r2SCAN meta-GGA gives La2YAl3O9 in P-3m1 a lattice constant a of 5.310 Å, a lattice constant c of 6.496 Å, a density of 6.193 g/cm³ and a mean distance to the nearest neighbour of 2.026 Å.
DFT (PBE) gives Nb2O5 in Cmmm a volume of 14.1 Å³/atom. In the lab, Nb2O5 (C2/c) shows a volume of 11.91 Å³/atom (diffraction).